Calculated properties

compound & space group & system & measured & functional & remark & result \\
\hline
tetragonal CuAgCl$_{2}$ & #115 & under 3 GPa pressure & - & MACE-MPA-0 (machine-learned potential) & doubtful: it relaxed to a cell whose proportions differ from the given one's by over 8% & volume per atom 22.0 Å^3/atom \\
monoclinic Sn$_{2}$GeSiO$_{8}$ & #6 & - & - & SevenNet-l3i5 (machine-learned potential) & without LO-TO splitting & top zone-centre optical mode 805 1/cm \\
cubic LuNiBi & #216 & lattice parameters set to LuNiSb values & - & PBE0 & - & calculated E$_{g}$^dir 2.268 eV; largest local spin magnetic moment μ$_{spin}$ 0.000 Bohr magnetons \\
orthorhombic SrZrNi$_{2}$Ga$_{2}$ & #44 & under 0.5 GPa pressure & - & DFT-PBE & - & N(E) within ~0.2 eV of E$_{F}$ 0.740 states/eV per atom \\
rock salt ZrN & #225 & +2.4% isotropic strain within the (001) plane & unstrained ZrN (Fm-3m): volume = 11.99 Å³/atom (diffraction) & AM05 & - & volume per atom 12.2 Å^3/atom \\
orthorhombic EuInO$_{2}$Cl & #63 & - & - & PBE+U & - & largest local spin magnetic moment μ$_{spin}$ 6.740 Bohr magnetons \\
TaSbBr & - & sheet, on the lattice of TaAsBr & - & DFT-PBE & - & N(E) within ~0.2 eV of E$_{F}$ 1.283 states/eV per atom \\
rhombohedral Sc$_{2}$GaAlO$_{6}$ & #146 & - & - & DFT (LDA) & - & conduction-band effective mass 0.61 mₑ \\
beta-Ga2O3 & C2/m & +1% biaxial strain in the (001) plane & unstrained Ga2O3 (C2/m): volume = 10.44 Å³/atom (273 K, diffraction) & MACE-MPA-0 (machine-learned potential) & - & volume per atom 11.1 Å^3/atom \\
WFe22B6 & F-43m & - & - & DFT-PBE & - & largest local spin magnetic moment μ$_{spin}$ 2.620 Bohr magnetons \\
cubic Sr$_{3}$PCl$_{3}$ & #221 & - & - & DFT-r2SCAN & - & m$_{h}$* (harmonic average over directions) 0.444 mₑ \\
TiSnTeSSe$_{2}$ & - & two-dimensional crystal, under an in-plane biaxial strain of +1% & - & DFT-HSE06 & doubtful: the step to a band edge, which was taken from another method's bands, may not hold here & calculated energy band gap 0.33 eV \\
monoclinic Sn$_{5}$Ge$_{3}$O$_{8}$ & #8 & under 1 GPa pressure & - & r²SCAN+rVV10 & - & conduction-band effective mass 0.39 mₑ \\
trigonal ZrMo$_{3}$N$_{4}$ & #164 & - & - & r²SCAN+D3(BJ)-ATM & doubtful: it includes the strain energy of another functional's geometry & formation energy from the elements -0.75 eV atom⁻¹ \\
CuAu-ordered GaAlAs$_{2}$ & - & - & - & DFT-PBEsol & - & D$_{calc}$ 4.450 g/cc; avg. NN distance r$_{NN}$ 2.461 Å \\
Sn$_{3}$Ge$_{5}$S$_{3}$Se$_{5}$ & - & two-dimensional crystal & - & DFT-PBEsol & doubtful & valence band maximum below the vacuum level 4.84 eV \\
monoclinic KSrFe$_{4}$As$_{4}$ & #12 & uniaxially strained by +1% along [001], zero transverse strain & - & DFT-PBE & - & N(E) within ~0.2 eV of E$_{F}$ 0.880 states/eV per atom \\
orthorhombic Pd$_{2}$Ge & #62 & - & - & DFT-PBE & - & N(E) within ~0.4 eV of E$_{F}$ 0.228 states/eV per atom \\
tetragonal Zn$_{4}$SeTe$_{3}$ & #121 & - & - & Stillinger-Weber (force field) & - & isotropic shear modulus μ (Hill approximation) 25.82 GPa; polycrystalline Young's modulus (Hill) 68.37 GPa; stiffness matrix element C11 91.59 GPa; stiffness matrix element C12 51.20 GPa; stiffness matrix element C13 51.16 GPa; stiffness matrix element C33 91.95 GPa \\
monoclinic CoPt$_{2}$NiSi$_{4}$ & #6 & under 3 GPa pressure & - & DFT-r2SCAN & - & volume per atom 13.2 Å^3/atom \\
Cs2HgF4 & I4/mmm & +3% biaxial strain in the (001) plane & - & GLLB-SC & - & calculated E$_{g}$^dir 5.823 eV \\
monoclinic HfSnO$_{4}$ & #11 & lattice parameters set to HfTiO$_{4}$ values & - & DFT (LDA) & - & m$_{h}$* (harmonic average over directions) 1.843 mₑ \\
monoclinic Ti$_{7}$NiSi$_{8}$ & #6 & -1.5% isotropic strain within the (001) plane & - & DFT-PBEsol & - & calculated energy band gap 0.00 eV \\
LiGaO2 & P41212 & on the lattice of LiInO2 & unstrained LiGaO2 (Pna21): static permittivity = 8.5 (for longitudinal-wave transducer element) & DFT-PBEsol & - & ε$_{s}$ 10.2 \\
tetragonal K$_{2}$LiBiCl$_{6}$ & #123 & - & - & PET-OMat-S (machine-learned potential) & - & lowest q = 0 optical phonon frequency ν$_{opt}$ (minus sign if imaginary) -93.39 1/cm \\
monoclinic InAl$_{2}$P$_{3}$ & #8 & - & - & DFT-PBEsol & - & formation energy from the elements -0.44 eV atom⁻¹ \\
rhombohedral ZrSeTe & #160 & - & - & PBE+D3(BJ) & - & D$_{calc}$ 6.098 g/cc; avg. NN distance r$_{NN}$ 2.766 Å; cell parameter a 3.758 Å; lattice parameter c 19.89 Å; average nearest-neighbor distance at the 6-coordinate Zr site 2.806 Å \\
tetragonal HfZrO$_{4}$ & #115 & -0.5% isotropic strain within the (001) plane & - & MACE-MPA-0 (machine-learned potential) & - & E(ε) − E(0) 0.980 meV atom⁻¹; average of the two in-plane principal stresses (tension taken as positive) -2.740 GPa \\
monoclinic CuTe$_{2}$I & #14 & - & optical gap = 1.2 eV (single crystal, 298 K, spectral reflectance) & r²SCAN+D4 & - & calculated E$_{g}$^dir 0.910 eV \\
trigonal HgMnTe$_{2}$ & #164 & - & - & DFT-PBEsol & doubtful & total magnetic moment per atom 0.63 Bohr magnetons per atom \\
hexagonal MoN & #189 & - & MoN (P63mc): volume = 10.01 Å³/atom (diffraction) & DFT-PBE & - & volume per atom 10.9 Å^3/atom \\
tetragonal Sc$_{3}$In$_{2}$N$_{5}$ & #139 & +0.5% isotropic strain within the (001) plane & - & DFT-HSE06 & - & calculated energy band gap 1.40 eV \\